DFT results

We ran DFT (r2SCAN) on orthorhombic Yb-Au-Zn compound YbAuZn in Pnma, #62 and found that its net magnetic moment is 0.0 μB per atom.
We ran r²SCAN+rVV10 on tetragonal La-Bi compound La4Bi(121) in I4/m, #87 and found that its surface energy is 0.8 J/m².
We ran effective-mass theory with HSE06 parameters and dopant level on GaAs with 1×10¹³ cm⁻³ Ge at +0.45% strain and found that its binding energy is 27.4 meV and its rms radius is 3.52 nm.
When hexagonal magnesium monoxide in P6_3/mmc, #194 is calculated with DFT (r2SCAN), the formation energy is -2.9 eV per atom. In the lab, MgO (periclase, Fm-3m) shows a formation enthalpy of -143.84 kcal/mol.
We ran r²SCAN+rVV10 on tetragonal SrThSb (strontium thorium antimonide) in I4/mmm, #139 and found that its net magnetic moment is 0.3 μB per atom.
When rhombohedral Zr2Pd2P3 (zirconium palladium phosphide) in R-3m, #166 is calculated with DFT (r2SCAN), the formation energy is -1.1 eV per atom.
We ran hybrid DFT (HSE06) on rhombohedral HgAl2O7B2 in R32, #155 and found that its computed least direct gap is 4.24 eV.
We ran VASP (LDA) on 20 nm As-doped Si (4×10²⁰ cm⁻³) on In-doped Si (1×10¹⁸ cm⁻³) after annealing at 1050 °C for 2 s with 3 times the interstitial concentration and found that its drive-in is 5.60 nm, its sheet resistance is 353 Ω/sq, its slope at the junction is 0.690 nm/decade and its active dopant at the surface is 14.0 10¹⁹ cm⁻³.
When NbMo (B2) for Mo richness = 0.49 is calculated with our DFT code (PBE, five facets), the mean surface energy is 2.45 J/m², the spread of the work function is 385 meV and the mean surface stress is 1.68 N/m.
When orthorhombic ZnSbO2Cl in Cmcm, #63 is calculated with r²SCAN+D4, the volume is 21 Å³ per atom.
We ran r²SCAN+rVV10 on the (001) surface of RaCaSbH in P4/nmm and found that its ionization potential is 2.4 eV.
When orthorhombic Th-Pd compound ThPd(210) in Pnma, #62 is calculated with r²SCAN+rVV10, the work function is 3.4 eV.
When monoclinic LiOH·H2O in C2/m, #12 is calculated with hybrid DFT (HSE06), the computed least direct gap is 6.77 eV.
We ran DFT (r2SCAN) on palmierite-type Ba3Nb2O8 in R-3m and found that its volume is 17 Å³ per atom. In the lab, it shows a volume of 17.29 Å³/atom (diffraction).
When tetragonal LaRu2Ge2 (lanthanum ruthenium germanide) in I4/mmm, #139 is calculated with DFT (r2SCAN), the net magnetic moment is 0.0 μB per atom.
When orthorhombic ThRuB2 (thorium ruthenium boride) in Pnma, #62 is calculated with DFT-PBE, the density is 10.89 g/cm³, the energy above competing phases is 25 meV/atom, the cohesive energy is 6.94 eV/atom and the states at Fermi level is 0.10 per eV per atom.
We ran RPBE on tetragonal Ni2La3B2N3(001) in I4/mmm, #139 and found that its barrier to splitting gaseous H2 in RPBE is 0.25 eV, its transition-state energy for splitting H2 in RPBE is 0.25 eV and its energy of H2's fragments side by side in RPBE is -0.19 eV.
We ran DFT-PBE on hexagonal Rh6InGe4 (rhodium indium germanide) in P-6m2, #187 and found that its formation energy is -0.5 eV per atom.
When α-stannous sulfide in Pnma, #62 is calculated with r²SCAN+rVV10, the exfoliation energy is 31.2 meV/Å² and the exfoliation energy without the dispersion term is 15.0 meV/Å².
We ran the study of a defect (r²SCAN, against HSE06's band edges) on a H interstitial (H_i) in hexagonal dilithium peroxide in P6_3/mmc, #194 and found that its defect's formation energy in mid-gap, under the growth that favours it is 0.57 eV.
When Zn-MOF-74 with Zn at 3 of the six metal sites and F on the linker rings is calculated with our DFT code (PBE-D4), the binding of PH3 is 82.8 kJ/mol, the density is 1.41 g/cm³, the largest sphere that fits is 11.3 Å and the largest sphere that passes is 10 Å.
When ZnTe, doped with 10^16.89 cm⁻³ P, grown at 1000 °C with anion share 0.31 is calculated with VASP (PBEsol) (remark: in holes, at the solubility limit), the log10 of the doping limit per cm³ is 20.28.
When the 3C-SiC(111) C face with a mixed CN/As (2:1) termination at a strain of −3% is calculated with VASP (PBE) (remark: counted from the hydrogen-terminated face), the added surface stress is -6.50 N/m.
When Ru: the Ru(0001) surface with 1 O, 2 Ru and 1 H added, structure f2d64e is calculated with our DFT code (PBEsol), the energy from the start is -0.90 eV.